Calculated properties

At the optB88-vdW level, ordered Ba0.25Sr0.75O [Pm-3m, #221] shows a V/N of 18.5 Å³/atom.
At the LDA level, Sn3O4 [P21/c] (+2% uniaxial strain along [001]) shows a V/N of 15.7 Å³/atom.
According to r2SCAN, B2Co3Y [P6/mmm, #191] (pressurized to 20 GPa) has a V/N of 9.9 Å³/atom. In the lab, B2Co3Y (P6/mmm) at ambient pressure shows a volume of 11.11 Å³/atom (diffraction).
At the PET-MAD-S 1.6 (machine-learned potential) level, Cs5F2H3 [C2/m, #12] shows a V/N of 29.7 Å³/atom.
At the MACE-MPA-0 (machine-learned potential) level, Li3PSe4 [Pmn2_1, #31] shows a V/N of 24.2 Å³/atom.
According to r2SCAN, AgCsCu3K3 [Pmm2, #25] has a V/N of 35.0 Å³/atom.
At the PBEsol level, CdS4Te2Zn5 [Cm, #8] shows a V/N of 22.7 Å³/atom.
At the PET-OMAD-S (machine-learned potential) level, Ag2Al2Se3Te [C2, #5] (-2% (001) biaxial strain) shows a V/N of 25.0 Å³/atom.
According to PBEsol, As3In5O2S [Pmm2, #25] (+0.8% uniaxial deformation along [100]) has a V/N of 26.1 Å³/atom.
At the PET-MAD-S 1.6 (machine-learned potential) level, Hg8SeTe7 [P-42m] shows a V/N of 34.8 Å³/atom.
According to r2SCAN, Cd2AgZn [Pm] has a V/N of 18.4 Å³/atom.
According to PBEsol, AgAlCu2 [P4/mmm, #123] has a V/N of 13.4 Å³/atom.
According to HSEsol, F2K3N4Na [Cm, #8] has a V/N of 16.4 Å³/atom.
According to HSE06, AuCuTe2 [P3m1, #156] has a V/N of 27.2 Å³/atom.
According to LDA, VW2NbSi8 [P4/mmm] has a V/N of 13.3 Å³/atom.
At the PBEsol level, In4Ga2P3As3 [P3m1] shows a V/N of 24.9 Å³/atom.
At the PET-MAD-S 1.6 (machine-learned potential) level, Ag2PdPt5 [Immm, #71] shows a V/N of 15.7 Å³/atom.
At the Stillinger-Weber (force field) level, Cd3S4TeZn2 [Imm2, #44] shows a V/N of 24.3 Å³/atom.
According to PBEsol, BiCa [P6_3/mmc, #194] has a V/N of 33.7 Å³/atom.
At the PBEsol level, CoTi2 [I4/mmm, #139] shows a V/N of 13.7 Å³/atom. In experiments on CoTi2 (Fd-3m), the volume is 12.70 Å³/atom (diffraction).
At the MS2 level, Ba3Sr [Fm-3m] shows a V/N of 61.5 Å³/atom.
According to PBEsol, Pd3B [P6322] has a V/N of 13.0 Å³/atom. As measured, Pd3B (Pnma) has a volume of 12.49 Å³/atom (diffraction).
According to r2SCAN, Cd2Hg2STe3 [R3m, #160] has a V/N of 32.9 Å³/atom.
According to LDA, BTeZr2 [P6_3/mmc, #194] has a V/N of 18.4 Å³/atom.